Simulation summary

We ran LAK on Sc4Ga2AlBN8 (space group P1) and found that its theoretical E_g is 2.11 eV.
We ran HSE06+D3(BJ) on TiSTe (space group P2/m) and found that its theoretical E_g is 0.00 eV.
When the (010) surface of PdIn2 (space group Fddd) (4.9 Å thick layer) is calculated with BEEF-vdW, the theoretical E_g is 0.00 eV.
When a (10-10) film of CsMo3Te3 (about 9 Å thick, with Rb for the outermost Cs) is calculated with HSE06, the theoretical E_g is 0.00 eV.
We ran HSE06 on the (001) surface of TiTa5 (space group P21/m) (16.0 Å film) and found that its theoretical E_g is 0.00 eV.
As measured, bulk LaVO4 (monoclinic monazite, P21/c) has a band gap of 3.4 eV (powder, 300 K, diffuse reflectance). We ran PBEsol on the (100) surface of LaVO4 (space group P4/nbm) (8.6 Å thick layer) and found that its theoretical E_g is 2.86 eV.
We ran r2SCAN+SOC on ZrTa5Nb4 (space group P4/mmm) and found that its theoretical E_g is 0.00 eV.
We ran HSE06 on the (100) surface of Ca5LaN4 (space group C2/m) (15.2 Å thick layer) and found that its theoretical E_g is 0.00 eV.